Computed values

Q: What does HSEsol give for ilmenite-type CaSnO3?
A: The theoretical smallest valence-to-conduction band separation at the same k-point is 5.22 eV, the theoretical band gap with SOC is 4.92 eV, the mass density is 5.27 g/cm³ and the formation energy with respect to competing phases is 12 meV atom⁻¹.
In the lab, CaSnO3 (R-3) shows a band gap of 4.4 eV (powder, optical absorption). In the lab, CaSnO3 (perovskite type, Pnma) shows a density of 5.572 g/cm³ (X-ray cell volume).

Q: What does HSE06 give for Cs2SnF4 (Cmcm)?
A: The theoretical smallest valence-to-conduction band separation at the same k-point is 2.74 eV and the theoretical band gap with SOC is 2.70 eV.

Task: estimate the HSE06 result for YHO (Pnma).
Answer: theoretical smallest valence-to-conduction band separation at the same k-point 4.72 eV

Task: estimate the HSE06 result for Ruddlesden–Popper Sr3Ti2O7.
Answer: theoretical smallest valence-to-conduction band separation at the same k-point 3.73 eV